DFT results

SevenNet-0 (machine-learned potential) predicts that the neutral molybdenum vacancy (V_Mo) in tetragonal MoCo2Ni in I4/mmm, No. 139 (32-atom supercell, referenced to the pure elements) (remark: doubtful: the cells may differ in a second way, such as a distortion that only some of them made, so their differences needn't come from the stated change) has an E_form of 2.3 eV.

DFT-PBEsol gives a strontium atom occupying a barium lattice site (Sr_Ba) (next to 6 Au and 12 Pt) in orthorhombic Ba2Pt5Au5 in Pmmm, No. 47 (substitution level 1/4) a density of states N(E) averaged over approximately E_F ± 0.4 eV of 0.478 states/eV per atom.

DFT-r2SCAN gives monoclinic Y2IrNi in P21/m, No. 11 a density of states N(E) averaged over approximately E_F ± 0.2 eV of 0.550 states/eV per atom.

rev-vdW-DF2 predicts that tetragonal NbWMo3 in I4mm, No. 107 (remark: doubtful: it includes the strain energy of another functional's geometry) has an enthalpy of formation of 0.0 eV per atom.

DFT (LDA) gives the (10-10) face of hexagonal MgLaCu in P-62m, No. 189 (6.6 Å slab) (remark: doubtful: it includes the strain energy of another functional's geometry) a surface formation energy of 1.1 J/m².

r2SCAN+D3(BJ) predicts that monoclinic SnSSe in C2/c, No. 15 has a calculated band-gap energy of 1.2 eV. When SnSSe (alloy, P-3m1) is measured, the band gap is 1.59 eV (nanostructure, diffuse reflectance).

r2SCAN-L predicts that the (010) face of monoclinic GaAl2P2Sb in Cm, No. 8 (8.0 Å slab) has an electron affinity (EA) of 4.1 eV.

DFT-HSE06 predicts that a cobalt atom occupying a platinum lattice site (Co_Pt) (site 1 of 3) in orthorhombic Y2Pt4Al3Sn in C222, No. 21 (substitution level 1/12) has a density of states N(E) averaged over approximately E_F ± 0.4 eV of 0.329 states/eV per atom.

DFT-r2SCAN predicts that the (110) face of tetragonal Sc5Ru4In in P4/mmm, No. 123 (9.1 Å slab) has a surface formation energy of 1.9 J/m².

DFT-r2SCAN gives an yttrium atom occupying a calcium lattice site (Y_Ca) in tetragonal CaBiO2I in I4mm, No. 107 (substitution level 1/5) a substitution energy of -0.3 eV.

GAM predicts that Sr substituting for Nb (6-fold site) in Nb3Si2 in P4/mbm (1 in 18) has a density of states N(E) averaged over approximately E_F ± 0.4 eV of 0.536 states/eV per atom.

DFT-HSE06 predicts that a zinc atom occupying an aluminum lattice site (Zn_Al) (next to 7 Al, 6 Fe and 1 La) in monoclinic LaFe5Al7 in C2, No. 5 (substitution level 1/14) (remark: doubtful: it includes the strain energy of another functional's geometry) has a substitution energy of 0.6 eV.

DFT-PBEsol predicts that the (11-20) surface of TaNiSi in R-3m (3.9 Å film) has a workfunction of 4.5 eV.

DFT-r2SCAN predicts that a neutral Nb vacancy in Nb2Mo3 in R-3m (35-atom cell) has an average displacement of first-nearest-neighbor atoms away from the defect site of -0.024 Å and a max. displacement of host atoms of 0.115 Å.

DFT-PBEsol gives monoclinic ordered Sr2AsCl0.5Br0.5 in P2/m, No. 10 an enthalpy of formation of -1.7 eV per atom.

mTASK gives Y substituting for Am in a sheet of AmOBr (25% Y) (remark: doubtful) a density of states N(E) averaged over approximately E_F ± 0.4 eV of 0.750 states/eV per atom and a spin polarization ratio near the Fermi energy of 100 %.